Simulation summary

Formula & Space group & System & Method & Remark & Result & observed \\
\hline
ordered ZnS$_{0.2}$Se$_{0.8}$ & No. 160 & (11$\bar{2}$0) plane strained biaxially by -2.4% & DD-RSH-CAM & - & computed E$_{g}$ 2.95 eV & ZnS0.2Se0.8 (P63mc): band gap 2.84 eV (nanostructure, UV-vis absorption edge) \\
PtAlPb & No. 216 & - & PET-OMAD-S (machine-learned potential) & - & volume per atom 20.9 A^3/atom & - \\
MnAu2Ga & Fm-3m & -1.2% uniaxial strain along [110] & r2SCAN+rVV10 & doubtful: the k-mesh, or the interpolation on it, may be too coarse & elastic strain energy 0.447 meV/atom; uniaxial stress σ (positive in tension) -0.504 GPa & - \\
Cd$_{3}$In$_{3}$P$_{3}$SeS$_{2}$ & No. 8 & - & DFT-PBEsol & - & bulk modulus 62 GPa & - \\
CsRb$_{3}$K$_{2}$As$_{2}$ & No. 156 & - & DFT-PBEsol & - & density of states N(E) averaged over approximately E$_{F}$ ± 0.2 eV 0.507 states/eV per atom & - \\
AgCu2PS4 & Pmn21 & -0.8% biaxial strain in the (001) plane & DFT-r2SCAN & - & static dielectric constant κ 9.5 & - \\
LiAl2TaO6 & Pnnm & - & MACE-MPA-0 (machine-learned potential) & - & formation energy from the elements -2.90 eV atom⁻¹ & - \\
ScNiF$_{6}$ & No. 148 & - & r2SCAN+rVV10 & - & net magnetization 0.38 μB/atom & - \\
CaIn$_{3}$ & No. 225 & - & DFT-HSE06 & doubtful: it includes the strain energy of another functional's geometry & formation energy from the elements -0.23 eV atom⁻¹ & - \\
MgCdInBi & No. 47 & uniaxial [001] strain of -2.4%, laterally clamped & DFT-r2SCAN & without LO-TO splitting & highest Γ-point phonon frequency 175 cm-1 & - \\
Li$_{6}$AsO$_{5}$I & No. 216 & - & vdW-DF2 & - & electron effective mass m* 0.55 m_0 & - \\
VMoSi & No. 46 & - & DFT-r2SCAN & - & formation energy from the elements -0.41 eV atom⁻¹ & - \\
Zn$_{3}$SSe$_{2}$ & No. 157 & - & DFT-HSE06 & - & computed smallest valence-to-conduction band gap at the same k-point 2.564 eV & - \\
MoSeTe & P-3m1 & - & rVV10 & - & density ρ 7.024 g/cm^3; avg. NN distance r$_{NN}$ 2.650 angstrom; lattice parameter a 3.459 angstrom; c 13.80 angstrom; average of the 6 shortest interatomic distances from the Mo site 2.687 angstrom & - \\
Ta$_{2}$V$_{2}$CN & No. 156 & - & DFT-r2SCAN & - & intrinsic resistivity at 300 K 24.1 micro-ohm cm & - \\
LaOsSi$_{3}$ & No. 107 & - & DFT-HSE06 & - & volume per atom 18.1 A^3/atom & - \\
La$_{2}$Pd$_{2}$PBiO$_{2}$ & No. 99 & external pressure of 2.5 GPa & HSE12s & - & computed E$_{g}$ 0.00 eV & - \\
MgGeN2 & R3m & +0.5% uniaxial strain along [0001] & rev-vdW-DF2 & - & volume per atom 12.2 A^3/atom & - \\
Cd$_{4}$LaY & No. 216 & - & DFT-PBEsol & - & bulk modulus 64 GPa & - \\
Ba3HfZrSnO9 & P3m1 & - & DFT-r2SCAN & - & density ρ 7.211 g/cm^3; avg. NN distance r$_{NN}$ 2.251 angstrom; lattice parameter a 5.897 angstrom; c 7.222 angstrom; average of the 6 shortest interatomic distances from the Zr site 2.098 angstrom & - \\
Ag$_{3}$Mg$_{2}$BiO$_{6}$ & No. 12 & - & r2SCAN-L & - & computed smallest valence-to-conduction band gap at the same k-point 0.525 eV & - \\
Pb4SSe2Te & P4/mmm & - & BEEF-vdW & - & volume per atom 31.7 A^3/atom & - \\
Pb$_{3}$CdS$_{4}$ & No. 47 & - & SevenNet-l3i5 (machine-learned potential) & - & bulk modulus 58 GPa & - \\
Ga$_{3}$Al$_{3}$TeSe$_{2}$S$_{3}$ & No. 157 & (0001) plane strained biaxially by +1% & r2SCAN+D3(BJ) & - & elastic strain energy 1.855 meV/atom; direction-averaged in-plane stress σ$_{ip}$ (positive for tension) 1.209 GPa & - \\
BaSrGa4O8 & P-31m & - & DFT (LDA) & doubtful & hole effective mass (harmonic mean over directions) 2.866 m_0 & - \\
TaNbW$_{8}$Mo$_{2}$ & No. 8 & - & rSCAN & - & density of states N(E) averaged over approximately E$_{F}$ ± 0.4 eV 0.410 states/eV per atom & - \\
V6IrGa & Pm-3 & - & SCAN & - & formation energy from the elements -0.49 eV atom⁻¹ & - \\
SrCu$_{2}$In$_{2}$ & No. 139 & fixed SrIr$_{2}$In$_{2}$ cell & DFT-HSE06 & - & density of states N(E) averaged over approximately E$_{F}$ ± 0.2 eV 0.405 states/eV per atom & - \\
HfTaTi2N4 & Cmmm & - & rSCAN & doubtful: it includes the strain energy of another functional's geometry & formation energy from the elements -1.77 eV atom⁻¹ & - \\
CaGe & No. 63 & (001) plane strained biaxially by +3% & DFT-HSE06 & without LO-TO splitting & highest Γ-point phonon frequency 219 cm-1 & - \\
LaLi5F8 & I-4m2 & - & DFT-HSE06 & - & computed smallest valence-to-conduction band gap at the same k-point 9.631 eV & - \\
BaMnCoP2 & I-4m2 & - & DFT-r2SCAN & doubtful: the cells may be in different spin or electronic states, so their differences needn't come from the stated change & lattice parameter a 3.803 angstrom; c 12.40 angstrom; density ρ 5.798 g/cm^3; avg. NN distance r$_{NN}$ 2.428 angstrom & - \\